DFT results

compound & space group & case & method & cell volume per atom [Å^3/atom] & experiment \\
\hline
WC-type MoN & P$\bar{6}$m2 & -2% biaxial strain in the (10-10) plane & DFT (PBEsol) & 9.6 & unstrained MoN (P63mc): volume 10.01 Å³/atom (diffraction) \\
IrRhPt6 & P-6m2 & -2.4% biaxial strain in the (0001) plane & SevenNet-0 (machine-learned potential) & 15.0 & - \\
S2 Se6 V1 W3 & P3m1 & - & PBE+D3(BJ) & 19.0 & - \\
Mg1 O5 Zr2 & Cmcm & - & DFT (PBEsol) & 13.5 & - \\
cubic PbHfO$_{3}$ & Pm$\bar{3}$m & - & DFT (PBEsol) & 14.0 & PbHfO3 (Pbam): volume 14.10 Å³/atom (100 K, diffraction) \\
Hf1 Se6 Zr2 & P$\bar{3}$m1 & - & r2SCAN meta-GGA & 23.6 & - \\
B2 CsCl & - & +0.5% biaxial strain in the (001) plane & revPBE & 38.1 & unstrained CsCl (Pm-3m): volume 35.04 Å³/atom (diffraction) \\
In1 N4 Sc2 Y1 & R3m & +0.75% biaxial strain in the (0001) plane & PET-MAD-S 1.6 (machine-learned potential) & 12.6 & - \\
WMo3Ni2Pt2 & Pmm2 & - & DFT (PBEsol) & 14.0 & - \\
Al1 Zr2 & I4/mcm & -0.5% biaxial strain in the (001) plane & r2SCAN meta-GGA & 20.9 & - \\
Co3 Rh3 W2 & Amm2 & +1% uniaxial strain along [001] & DFT (PBEsol) & 12.7 & - \\
NiAuIn & P63/mmc & - & RPBE & 18.0 & - \\